First-principles data

At the SevenNet-0 (machine-learned potential) level, Zr3PO [R-3] shows a formation enthalpy of -1.51 eV per atom.

At the HSEsol level, fcc Ar [Fm-3m] shows a computed Eg (direct) of 10.17 eV. Experiment gives Ar (Fm-3m) a band gap of 14.2 eV (fcc).

At the HSE06 level, Al3Ag8CoTi4 [P4/mmm] (at p = 8 GPa) shows a computed VBM–CBM gap of 0.00 eV.

At the LDA level, In9SnBi2 [P4/mmm] (+0.5% biaxial strain in the (001) plane) shows a density of states within about 0.4 eV of the Fermi energy of 0.500 states/eV per atom.

According to PBEsol, GaZn2PN4 [I-4] has a C13 of 156.3 GPa, a C33 of 276.1 GPa, a C44 of 148.2 GPa, a Poisson's ratio (Hill) of 0.272, a polycrystalline longitudinal sound velocity of 7.706 km s⁻¹ and a S-wave velocity of the polycrystalline material of 4.313 km s⁻¹.

At the PET-OMAD-S (machine-learned potential) level, HgTiS2 [R-3m] shows an incompressibility of 37 GPa.

At the r²SCAN+rVV10 level, SiBi4Te7 [P-3m1] (at p = 2 GPa) shows an a-axis length of 4.288 Å, a c-axis length of 23.75 Å, a ρ of 7.715 g/cm³, a mean NN distance of 3.021 Å, a shortest Si nearest-neighbour distance of 2.916 Å and a first-shell Si bond distance (max.) of 2.916 Å.

At the PBEsol level, SnGaZn2 [Pmma] (remark: doubtful) shows a density of states within about 0.2 eV of the Fermi energy of 0.351 states/eV per atom.

According to HSE06, rutile SnO2 [P42/mnm] has a ρ of 6.921 g/cm³, a mean NN distance of 2.060 Å, an a-axis length of 4.759 Å, a c-axis length of 3.193 Å and a smallest separation between any tin atom and another atom of 2.060 Å. Experimentally, it has a density of 6950 kg/m³ (tetragonal, 293 K) and a = 4.737, c = 3.186 Å (rutile, 298 K).

According to HSE06+D3, tetragonal CHN [I4mm] (at p = 1 GPa) has a dilatation ΔV/V of -11.15 %.

According to PET-OMat-S (machine-learned potential), CoAu5 [Cmmm] (remark: not the ground state) has a mean atomic volume of 17.0 Å^3/atom.

According to HSE06, Sc3Hf2N4 [R-3m] has a mean atomic volume of 12.9 Å^3/atom.

At the PBEsol level, Mg3Ir4Si [I4/mmm] shows a lowest zone-center optical phonon frequency (negative if imaginary) of 96.95 cm^-1.

At the TM level, RhHf [P4/mmm] shows a mean atomic volume of 17.0 Å^3/atom. Measurements on RhHf (Pm-3m) find a volume of 16.80 Å³/atom (diffraction).

At the BEEF-vdW level, Co7Ir2Ru3 [P3m1] (remark: doubtful: it includes the strain energy of another functional's geometry) shows a formation enthalpy of 0.10 eV per atom.

According to r2SCAN, IrRh3Al12 [Imm2] has a computed VBM–CBM gap of 0.00 eV.